[r2SCAN] Li3Tl5Ag2O10 [C2/m]: volume per atom = 13.0 Å^3/atom
[r2SCAN] ScHfOs2 [Fm-3m]: volume per atom = 16.7 Å^3/atom
[PBE] Rb2KScF6 [I4/m]: volume per atom = 19.1 Å^3/atom; vs experimental value: volume = 18.27 Å³/atom (240 K, diffraction)
[r2SCAN] tetragonal MgRu [P4/mmm, no. 123]: volume per atom = 15.7 Å^3/atom
[r2SCAN+rVV10] CsPt3Bi3 [P-3m1]: volume per atom = 33.2 Å^3/atom
[r2SCAN+U] rutile-type VF₂: volume per atom = 12.5 Å^3/atom; vs experimental value: volume = 12.44 Å³/atom (diffraction)
[r2SCAN] tetragonal CdAsO₂F [P4/nmm, no. 129]: volume per atom = 13.2 Å^3/atom
[r2SCAN+U] orthorhombic LiFeCrF₆ [Cmmm, no. 65]: volume per atom = 11.2 Å^3/atom
[r2SCAN] tetragonal ZnB₂O₄ [I4̄2d, no. 122]: volume per atom = 9.1 Å^3/atom
[r2SCAN+rVV10] Cs2AgBiI6 [P-3m1]: volume per atom = 42.5 Å^3/atom
[r2SCAN] orthorhombic MnFe₃B [Amm2, no. 38]: volume per atom = 10.5 Å^3/atom
[r2SCAN+rVV10] tetragonal BiPtI [P4₂/mmc, no. 131]: volume per atom = 30.9 Å^3/atom